{"compound": "Bi₂O₃", "space_group": "Fdd2, No. 43", "method": "HSE06", "calculated bandgap energy [eV]": 2.5, "measured": "Bi2O3 (α, monoclinic, P21/c): band gap 2.8 eV"}
{"compound": "Ge₃Si₂", "space_group": "R3̄m, No. 166", "system": "+4.5% (0001) biaxial strain", "method": "PBEsol", "calculated bandgap energy [eV]": 0.0, "measured": "Si0.4Ge0.6 (alloy, amorphous): optical gap 1.41 eV (film, hydrogenated alloy)"}
{"compound": "Y₃Ru₂In", "space_group": "P4/mmm, No. 123", "system": "+2% (110) biaxial strain", "method": "PBEsol", "calculated bandgap energy [eV]": 0.0}
{"compound": "Zn₇Se₄S₂Te", "space_group": "Cm, No. 8", "system": "strained +1.8% in shear between [001] and [010]", "method": "HSE06", "calculated bandgap energy [eV]": 1.9}
{"compound": "Sn₃Zn₃Te₅Se", "space_group": "Cm, No. 8", "method": "SCAN", "calculated bandgap energy [eV]": 0.3}
{"compound": "CaPdPtGa₂", "space_group": "I4̄m2, No. 119", "method": "r2SCAN", "calculated bandgap energy [eV]": 0.0}
{"compound": "MgCd3Se4", "space_group": "P3m1", "method": "evGW0@r²SCAN", "calculated bandgap energy [eV]": 2.1}
{"compound": "MgAu2Sn", "space_group": "P4/mmm", "method": "HISS", "calculated bandgap energy [eV]": 0.0}
{"compound": "YCoAl₂", "space_group": "Cmcm, No. 63", "method": "HSE12s", "calculated bandgap energy [eV]": 0.0}
{"compound": "La₃LuN₂Se₂F₂", "space_group": "Cm, No. 8", "method": "HSE12", "calculated bandgap energy [eV]": 3.0}
{"compound": "CS₂", "space_group": "Cmce, No. 64", "method": "LDA", "calculated bandgap energy [eV]": 3.2}
{"compound": "Ni₂Al", "space_group": "Cmc2₁, No. 36", "method": "HISS", "calculated bandgap energy [eV]": 0.0}
{"compound": "AgInSeS", "space_group": "Pm, No. 6", "method": "LDA", "calculated bandgap energy [eV]": 0.0}
{"compound": "MnIrCoPb", "space_group": "F4̄3m, No. 216", "system": "under 12 GPa pressure", "method": "v2-sregTM", "calculated bandgap energy [eV]": 0.0}
{"compound": "BaSn2S3", "space_group": "P-3m1", "method": "HSE06", "calculated bandgap energy [eV]": 1.1}
{"compound": "TaF₄", "space_group": "I4/mmm, No. 139", "system": "-1% (001) biaxial strain", "method": "HSE06+D3(BJ)", "calculated bandgap energy [eV]": 0.0}
{"compound": "KTaO₃", "space_group": "Pm3̄m, No. 221", "system": "-2.4% uniaxial deformation along [001]", "method": "GW (G0W0 from PBE)", "calculated bandgap energy [eV]": 3.4, "measured": "unstrained KTaO3 (perovskite, Pm-3m): band gap 3.5 eV"}
{"compound": "CdZnS2", "space_group": "R3m", "method": "HISS", "calculated bandgap energy [eV]": 2.9}
{"compound": "KSrNb₂O₆", "space_group": "P4/mmm, No. 123", "method": "WC", "calculated bandgap energy [eV]": 0.0}
{"compound": "wurtzite BP", "system": "+1.5% (101̄0) biaxial strain", "method": "GFN1-xTB (tight binding)", "calculated bandgap energy [eV]": 2.4, "measured": "unstrained BP (F-43m): band gap 2.0 eV (298 K)"}
{"compound": "LaFBrI", "space_group": "R3m, No. 160", "method": "HSE06+D3", "calculated bandgap energy [eV]": 4.1}
{"compound": "Ga₂PBi", "space_group": "I4̄2d, No. 122", "method": "HSEsol", "calculated bandgap energy [eV]": 0.6}
{"compound": "AlBN2", "space_group": "P-4m2", "method": "DD-RSH-CAM", "calculated bandgap energy [eV]": 4.8}
{"compound": "Al₂AsPSe₆Te₂", "space_group": "P1, No. 1", "method": "HSE06", "calculated bandgap energy [eV]": 1.1}
{"compound": "LaNi₂As₂", "space_group": "I4/mmm, No. 139", "system": "-1.5% (001) biaxial strain", "method": "HSE06", "calculated bandgap energy [eV]": 0.0}
{"compound": "cristobalite-type PNO", "space_group": "I2₁2₁2₁, No. 24", "system": "-0.8% uniaxial deformation along [100]", "method": "PBEsol+D3(BJ)", "calculated bandgap energy [eV]": 4.9}
{"compound": "NaInO₂", "space_group": "R3̄m, No. 166", "method": "HSE06", "calculated bandgap energy [eV]": 3.6, "measured": "band gap 3.9 eV (rhombohedral delafossite, powder, diffuse reflectance spectroscopy)"}
{"compound": "Sn2TaNbO7", "space_group": "Cm", "system": "+3% uniaxial strain along [001], other dimensions held", "method": "HSE06", "calculated bandgap energy [eV]": 2.8}
{"compound": "Hf₂PdCu₂", "space_group": "I4/mmm, No. 139", "method": "HSE03", "calculated bandgap energy [eV]": 0.0}
{"compound": "InAu₂AsS₄", "space_group": "P1, No. 1", "system": "at the lattice parameters of InAu₂AsSe₄", "method": "sX-LDA", "calculated bandgap energy [eV]": 1.8}
{"compound": "CdHgSeTe", "space_group": "R3m", "method": "HSE06", "calculated bandgap energy [eV]": 0.2}
{"compound": "perovskite KZnF₃", "space_group": "Pm3̄m, No. 221", "system": "under 20 GPa pressure", "method": "HISS", "calculated bandgap energy [eV]": 8.0}